Computed values

ScCoSn (Pnma) | DFT (PBE) | a: 6.847 Å | unit-cell parameter b: 4.437 Å | unit-cell parameter c: 7.237 Å
paraelectric CsH₂PO₄, +0.75% biaxial strain in the (001) plane | DFT (PBE) | a: 4.991 Å | unit-cell parameter b: 6.500 Å | unit-cell parameter c: 7.955 Å | ρ: 3.082 g cm⁻³ | ⟨dNN⟩: 1.486 Å | minimum first-shell distance around O: 1.018 Å; vs experiment: CsH2PO4 (P21/m): a = 7.912, b = 6.383, c = 4.882 Å (295 K, on the paper's own axes); unstrained CsH2PO4 (monoclinic, P21/m): density 3.2 g/cm³
Se (Pm3̄m), started as R-3m | PBE+D3(BJ) | average DOS within approximately ±0.2 eV of the Fermi level: 0.477 states/eV per atom | mean magnitude of the group velocity on the Fermi surface: 16.38 10⁵ m/s | relative total energy (Pm3̄m phase taken as zero): 0.00 meV per atom
Ta₂Mo₃CN₄ (P3m1) | PET-OMat-S (machine-learned potential) | elastic tensor component C44: 163.3 GPa | Voigt-Reuss-Hill Poisson ratio ν_VRH: 0.270 | longitudinal sound speed in the polycrystalline material: 7.226 km s⁻¹ | isotropic aggregate VS: 4.055 km s⁻¹ | Debye temperature derived from elastic moduli: 612.4 K
Sr₂AlNbO₆ (P4/mmm), -3% biaxial strain in the (100) plane, other dimensions held | DFT (PBEsol) (remark: doubtful) | orientationally averaged effective hole mass (harmonic average): 1.203 m₀
MgZnO2 (Cmmm), +0.8% biaxial strain in the (001) plane | HSE06@PBE | theoretical band gap: 3.7 eV; vs experiment: Mg0.5Zn0.5O (alloy): band gap 4.5 eV (film, metastable solid solution)
ordered Sn₁.₅Ge₀.₅C (I4̄m2) | DFT (PBE) | volume per atom: 20 A^3/atom
HfSnS₂Se₂, free-standing 2D crystal, +1.5% uniaxial strain in its plane, at right angles to a shortest lattice vector | DFT (PBE) (remark: doubtful) | longest S–X distance (X = first-shell neighbor): 2.884 Å
LiH (Fm-3m) | HSE06@PBE | theoretical band gap: 4.0 eV
MnCdCu₄Si₂Se₈ (Pm) | hybrid DFT (HSE06) | theoretical band gap: 1.7 eV
HoFe₂Sn₂ (I4/mmm) | DFT (PBEsol) | ΔHf: -0.1 eV per atom
Co₂Pt₂GaGe (P6̄m2) | DFT (PBEsol) | average DOS within approximately ±0.2 eV of the Fermi level: 0.982 states/eV per atom | spin polarisation of the electronic states near the Fermi level: -49.04 % | max. atomic spin moment ms: 1.173 Bohr magnetons
Cs₃MoF₆ (Fm3̄m), at 15 GPa | DFT (PBEsol) | volume per atom: 18 A^3/atom
CsCl-type RuAl, +1.5% biaxial strain in the (001) plane | CHGNet 0.3.0 (machine-learned potential) | lowest zone-center optical phonon frequency (negative if imaginary): 160.0 cm^-1
wurtzite MgTe, -3% biaxial strain in the (0001) plane | GW (G0W0 from PBE) | theoretical minimum direct band gap: 3.654 eV; vs experiment: unstrained MgTe (β, wurtzite, P63mc): band gap 3.49 eV (direct)
rock-salt VO (Fm3̄m) | DFT (PBEsol) | volume per atom: 9 A^3/atom; vs experiment: volume 8.57 Å³/atom (diffraction)